| Compound | Space group | Case | Method | Remark | Result | experiment |
|---|---|---|---|---|---|---|
| Sn<sub>3</sub>CdSe<sub>4</sub>(110) slab | P4/mmm | 14.7 Å thick layer | DFT (r2SCAN) | - | work function 3.99 eV | - |
| NbB<sub>2</sub> | P6<sub>3</sub>/mmc | - | MS2 | doubtful: it includes the strain energy of another functional's geometry | formation energy -0.64 eV/atom | NbB2 (P6/mmm): formation enthalpy -247 kJ/mol (298 K, oxygen bomb calorimetry) |
| Au<sub>3</sub>Ni | P4/mmm | neutral carbon interstitial defect (C<sub>i</sub>), supercell of 32 atoms, under gold-rich conditions | DFT (r2SCAN) | - | formation energy 1.22 eV | - |
| CuBC<sub>4</sub>N<sub>4</sub> | P-43m | tantalum-on-copper substitution (TaCu), on 1 of 4 sublattice sites | DFT (r2SCAN) | - | substitution energy 1.75 eV | - |
| Bi<sub>2</sub>Cs<sub>3</sub>Br<sub>9</sub> | P-3m1 | chlorine-on-bromine substitution (ClBr) (next to 1 Bi), on 1 of 18 sublattice sites | r2SCAN+D3(BJ) | doubtful: it includes the strain energy of another functional's geometry | substitution energy -0.22 eV | - |
| A15 V<sub>3</sub>Si | Pm-3n | - | DFT (r2SCAN) | - | lattice constant a 4.678 Å; density 5.869 g/cm³; mean distance to the nearest neighbour 2.408 Å; mean distance from V to its 14 nearest neighbours 2.718 Å | a = 4.728 Å (A15), density 5.74 g/cm³ (cubic) |
| Pd<sub>4</sub>SrSi | Pmma | neutral strontium-site vacancy (VSr), cell size N<sub>atoms</sub> = 24 | DFT-PBEsol | - | density of states within about 0.4 eV of the Fermi level 0.413 states/eV per atom | - |
| NiCo<sub>2</sub>Rh(110) slab | P4mm | 7.2 Å thick layer | hybrid DFT (HSE06) | doubtful: the cells may be in different spin or electronic states, so their differences needn't come from the stated change | magnetic moment 1.54 μB/atom | - |
| CuBaAs(001) slab | P2<sub>1</sub>3 | 9.9 Å thick layer | AM05 | doubtful: it includes the strain energy of another functional's geometry | surface energy 0.74 J/m2 | - |
| Ru<sub>2</sub>CaO<sub>6</sub> | P-31m | - | MACE-MPA-0 (machine-learned potential) | - | lowest optical phonon at the zone centre (negative if imaginary) 104.0 cm⁻¹ | - |
| CoAgK<sub>2</sub>H<sub>6</sub> | P-3m1 | - | DFT-PBEsol | - | elastic constant C33 145.3 GPa; elastic constant C44 5.73 GPa; Poisson's ratio (Hill average) 0.268; longitudinal speed of sound in a polycrystal 3.828 km/s; transverse speed of sound in a polycrystal 2.154 km/s; elastic Debye temperature 298.9 K | - |
| AgPd<sub>4</sub>(001) slab | Immm | 20.8 Å thick layer | DFT (r2SCAN) | - | surface energy 1.82 J/m2 | - |
| PdPtMg<sub>2</sub> | Cmmm | neutral palladium antisite on the platinum site (PdPt), cell size N<sub>atoms</sub> = 32 | WC | - | density of states within about 0.4 eV of the Fermi level 0.254 states/eV per atom | - |
| Sn<sub>2</sub>CuCo | P-3m1 | - | PET-OMat-S (machine-learned potential) | - | bulk modulus 96 GPa | - |
| NiRu<sub>3</sub>Mo<sub>2</sub>(11-20) slab | P-6m2 | 5.4 Å thick layer | DFT (LDA) | - | work function 4.24 eV | - |
| CuBaBSe<sub>3</sub>(100) slab | C2/m | 5.1 Å thick layer | hybrid DFT (HSE06) | - | theoretical smallest direct gap 1.879 eV | - |